First-principles data

GGA-PBE run on WSi2 (tungsten disilicide) in Fm-3m, No. 225 finished: cell volume per atom = 17.1 Å3/atom [lab value: WSi2 (I4/mmm): volume 13.48 Å³/atom (diffraction)]
r²SCAN+rVV10 run on MoSn2S6 in C2/m, -1% uniaxial strain along [100] finished: average DOS within approximately ±0.2 eV of the Fermi level = 0.227 states/eV per atom, spin polarization near the Fermi level = 39.07 %, largest local magnetic moment (spin contribution) = 1.487 μB
GLLB-SC run on Al2B3N4P in Cm, No. 8 finished: hole effective mass (harmonic mean over directions) = 0.416 m_0
GGA-PBEsol run on PbZnGeSe4 in I-4 finished: enthalpy of formation = -0.31 eV atom⁻¹
DFT-LDA run on Mg2CdZnO4 in P3m1, No. 156, (11-20)-plane biaxial strain: +3.6%, cell clamped out of plane finished: E_strain = 26.78 meV/atom, mean in-plane normal stress in the tension-positive convention = 8.868 GPa
DFT-LDA run on GaBNAs in P-6m2, No. 187, +1% uniaxial deformation along [11-20] finished: calculated band gap E_g = 0.60 eV
HSE06 hybrid DFT run on InAsAlN3 in P21, No. 4 finished: calculated minimum vertical band gap = 2.276 eV
GGA-PBE run on TaN in P63/mmc finished: average DOS within approximately ±0.2 eV of the Fermi level = 0.169 states/eV per atom, avg. Fermi velocity v_F = 4.043 10⁵ m/s
SCAN run on CoNiCu in P3m1, No. 156 finished: average DOS within approximately ±0.2 eV of the Fermi level = 0.828 states/eV per atom, avg. Fermi velocity v_F = 3.652 10⁵ m/s, spin polarization near the Fermi level = -65.28 %, largest local magnetic moment (spin contribution) = 1.913 μB
MACE-MPA-0 (machine-learned potential) run on YAlN2 in P-6m2, No. 187 finished: polycrystalline shear modulus in the Voigt-Reuss-Hill approximation = 55.67 GPa, polycrystalline Young's modulus (Hill) = 146.3 GPa, c11 = 174.0 GPa, c12 = 127.5 GPa, c13 = 81.52 GPa, c33 = 255.2 GPa
r2SCAN meta-GGA run on MgZnHf2O6 in R3, No. 146, biaxial ε_∥ = -0.8%, (0001) plane finished: strain perpendicular to the (0001) plane = 0.623 %
r2SCAN meta-GGA run on CoPdNiSi6 in Imm2, No. 44, -1.6% uniaxial deformation along [010] finished: cell volume per atom = 13.6 Å3/atom
GGA-PBE run on TiTa2Al9 in Fmmm, No. 69, (001)-plane biaxial strain: +1.5%, cell clamped out of plane finished: calculated band gap E_g = 0.00 eV
HSE06@PBE run on As2S3 (arsenic trisulfide), 2D sheet, uniaxial strain of +2% in the sheet plane, transverse to the shortest primitive vector finished: calculated minimum vertical band gap = 3.028 eV
MACE-MPA-0+D3(BJ) (machine-learned potential) run on Mg2TiGeO6 in R3, No. 146, uniaxial [0001] strain of +1%, laterally clamped finished: E_strain = 0.835 meV/atom, σ_uniaxial (tensile > 0) = 2.599 GPa
GGA-PBE run on W3TeO12 in Amm2, No. 38 (remark: doubtful: it includes the strain energy of another functional's geometry) finished: enthalpy of formation = -1.79 eV atom⁻¹
SevenNet-l3i5 (machine-learned potential) run on Cd2GaNbO6 in P4/mmm, No. 123 finished: enthalpy of formation = -1.58 eV atom⁻¹
r2SCAN meta-GGA run on In2AlP2As in I-4m2, No. 119 finished: K_0 = 72 GPa
PET-OMat-S (machine-learned potential) run on TaSi5C6 in P3m1, No. 156, biaxial ε_∥ = -1.6%, (11-20) plane finished: cell volume per atom = 10.8 Å3/atom
MACE-MPA-0 (machine-learned potential) run on ZnMnTe2 in C2/m, No. 12 finished: cell volume per atom = 24.2 Å3/atom
PBE+D3 run on γ-gallium selenide in R3m, No. 160, (0001)-plane biaxial strain: +2%, cell clamped out of plane finished: calculated band gap E_g = 0.37 eV [lab value: unstrained GaSe (R3m): band gap 2.0 eV]
GGA-PBEsol run on Li2SbNbO6 in R3, No. 146 finished: cell volume per atom = 11.2 Å3/atom
DFT-LDA run on Mg2Bi2O7 in C2/m, No. 12 (remark: doubtful: it includes the strain energy of another functional's geometry) finished: enthalpy of formation = -1.40 eV atom⁻¹
HSE06+SOC run on ZrSe2 (zirconium diselenide) in P-3m1, No. 164 finished: calculated band gap E_g = 0.48 eV [lab value: band gap 1.1 eV (1T)]
GGA-PBE run on Ru5Co in P-3m1, No. 164 finished: lattice constant a = 2.704 Å, length of lattice vector c = 25.27 Å, crystal density = 11.71 g cm⁻³, average nearest-neighbor distance = 2.608 Å, shortest Co–X distance (X in the first shell) = 2.565 Å, maximum first-shell bond length around cobalt = 2.704 Å
r2SCAN meta-GGA run on Na2MnSnO4 in Pmn21 finished: largest local magnetic moment (spin contribution) = 4.460 μB
PW91 run on CdCuSSe in R3m, No. 160 (remark: doubtful: it includes the strain energy of another functional's geometry) finished: enthalpy of formation = -0.20 eV atom⁻¹
HSE06@PBE run on Mg6CdZnSe8 in Cmmm finished: calculated band gap E_g = 1.11 eV
GGA-PBE run on Sr2PbTiO6 in P4mm, No. 99, +4.5% shear deformation between [110] and [001] (remark: doubtful: the result may have an error that comes from the set-up or the analysis) finished: maximum first-shell bond length around strontium = 2.965 Å
r2SCAN meta-GGA run on TaVCN in Pmm2, No. 25, uniaxial [100] strain of +1.5%, laterally clamped finished: average DOS within approximately ±0.2 eV of the Fermi level = 0.651 states/eV per atom, E_strain = 5.591 meV/atom, σ_uniaxial (tensile > 0) = 11.83 GPa
DFT-LDA run on YTlBr4 in Cmmm, +2.25% uniaxial strain along [001], other dimensions held finished: E_strain = 1.913 meV/atom, σ_uniaxial (tensile > 0) = 0.853 GPa
GGA-PBE run on LaAlTa2S8 in Cm, -3% biaxial strain in the (001) plane, other dimensions held finished: calculated band gap E_g = 0.83 eV